Computed values

## ordered TaZrGe₀.₅Si₀.₅ (P4mm)
DFT (PBEsol) results
remark: without LO-TO splitting
top optical phonon: 380 cm⁻¹

## MgCO₃ (P321), uniaxial strain ∥ [0001]: +1%
DFT (PBEsol) results
theoretical smallest direct gap: 5.167 eV

## sodium lanthanum ruthenium hydride NaLaRuH₆ (F-43m), strained +4.5% in shear between [001] and [110]
DFT (PBEsol) results
theoretical smallest direct gap: 2.374 eV

## CrTi₂SiC₄ (P3m1)
DFT (PBEsol) results
lowest optical phonon at the zone centre (negative if imaginary): 94.73 cm⁻¹

## V10CuAg (C2/m)
hybrid DFT (HSE06) results
energy of formation: 0.1 eV per atom

## PtAgCu6 (P4/mmm)
DFT (r2SCAN) results
resistivity from phonons at 300 K (in the basal plane): 3.030 μΩ cm
resistivity from phonons at 300 K (along c): 3.062 μΩ cm
electron-phonon coupling constant λ: 0.105
electrons' mean free path at 300 K: 40.12 nm

## La2CdCuSi2 (P-6m2)
PET-OMat-S (machine-learned potential) results
volume: 23 Å³ per atom

## Y2InBiO7 (Ama2)
DFT (PBEsol) results
mean electron mass: 0.38 electron masses

## barium strontium cadmium sulfide Ba₂SrCdS₄ (P2/m)
DFT (r2SCAN) results
mean electronic relative permittivity: 5.156
long-wavelength refractive index (mean over directions): 2.271

## β-GaN, uniaxial strain ∥ [111]: -3%
DFT (r2SCAN) results
volume: 11 Å³ per atom
measured: unstrained GaN (P63mc): volume 11.52 Å³/atom (diffraction)

## potassium lanthanum niobium oxide KLa₂NbO₆ (C2/m), (001) in-plane biaxial strain of -2%
rev-vdW-DF2 results
theoretical smallest direct gap: 3.732 eV

## CdZn2S3 (P3m1), +2.4% biaxial strain in the (11-20) plane
DFT (PBEsol) results
mean electron mass: 0.14 electron masses

## magnesium niobium oxide Mg₃Nb₂O₈ (C2/m)
DFT (r2SCAN) results
static permittivity: 9

## La₃PSe₂ (C2/m)
DFT (PBEsol) results
density of states within about 0.4 eV of the Fermi level: 0.472 states/eV per atom

## hafnium tantalum carbide HfTaC₂ (Pmmn)
TM results
density of states within about 0.2 eV of the Fermi level: 0.266 states/eV per atom

## Y2LuFeO (P4/mmm), at 15 GPa
DFT (PBEsol) results
net moment: 0.3 μB per atom

## Rb2K2BeAsP (R3m), -3% uniaxial strain along [11-20], other dimensions held
DFT (PBEsol) results
remark: without LO-TO splitting
top optical phonon: 830 cm⁻¹

## Ag3BiTe4 (I4/mmm), on the lattice of In3BiTe4
DFT (PBEsol) results
lowest optical phonon at the zone centre (negative if imaginary): -37.60 cm⁻¹

## AgZnVS2O2 (C2)
DFT (PBEsol) results
remark: doubtful
static permittivity: 14

## MgBeSn₂P₂As₂ (P1)
DFT (PBEsol) results
remark: doubtful
mean electronic relative permittivity: 12.07
long-wavelength refractive index (mean over directions): 3.474

## SnHfSi₂O₇ (C2)
DFT (r2SCAN) results
mean distance from Si to its 4 nearest neighbours: 1.633 Å

## ordered HgS₀.₇₅Se₀.₂₅ (Cm)
HISS results
volume: 26 Å³ per atom

## SrCoCu2O4 (P4/mmm)
DFT (r2SCAN) results
remark: doubtful: the cell isn't fully relaxed
density of states within about 0.4 eV of the Fermi level: 0.499 states/eV per atom
spin polarisation near the Fermi level: -29.91 %
largest spin moment on one atom: 1.902 μB
energy of mixing from SrCu3O4 and SrCo3O4 in the P4/mmm structure: -20.47 meV/atom

## potassium lithium zinc sulfide KLiZnS₂ (I-4m2)
DFT (r2SCAN) results
volume: 20 Å³ per atom

## intermetallic Ti₃Sn (Pm-3m), (001) in-plane biaxial strain of +1.6%
hybrid DFT (HSE06) results
density of states within about 0.2 eV of the Fermi level: 0.802 states/eV per atom
mean Fermi velocity: 2.518 10⁵ m/s
energy relative to the unstrained cell: 2.634 meV/atom
mean in-plane stress, positive in tension: 1.740 GPa

## strontium chromium niobium oxide Sr₂CrNbO₆ (C2/m)
DFT (PBEsol) results
remark: not the ground state; doubtful
hole mass (harmonic mean over directions): 2.740 m_e

## intermetallic TaPd (P4/mmm)
DFT-LDA results
volume: 15 Å³ per atom

## intermetallic YTiNi₄Ga₂ (P-6m2)
DFT (PBEsol) results
density of states within about 0.2 eV of the Fermi level: 0.740 states/eV per atom
shear modulus (Hill average): 51.14 GPa
Young's modulus (Hill average): 136.2 GPa
elastic constant C11: 238.6 GPa
elastic constant C12: 114.6 GPa
elastic constant C13: 83.95 GPa

## Y2Ga2AlBAs6 (C2)
DFT (PBEsol) results
highest zone-centre vibration of the computed cell: 501.6 cm⁻¹

## Ba (Im-3m), +3% biaxial strain in the (001) plane
DFT (PBEsol) results
resistivity at 300 K: 33 μΩ cm
measured: unstrained Ba (bcc, Im-3m): resistivity 36 μΩ cm (273 K)

## fcc Pt, uniaxial strain ∥ [001]: +2%
HISS results
density of states within about 0.2 eV of the Fermi level: 1.279 states/eV per atom
mean Fermi velocity: 5.359 10⁵ m/s
energy relative to the unstrained cell: -0.583 meV/atom
uniaxial stress, positive in tension: 0.895 GPa

## lanthanum iron aluminum oxide La₂FeAlO₆ (I4/m), (001) in-plane biaxial strain of +1.5%
SevenNet-0 (machine-learned potential) results
remark: not the ground state
lowest optical phonon at the zone centre (negative if imaginary): -118.1 cm⁻¹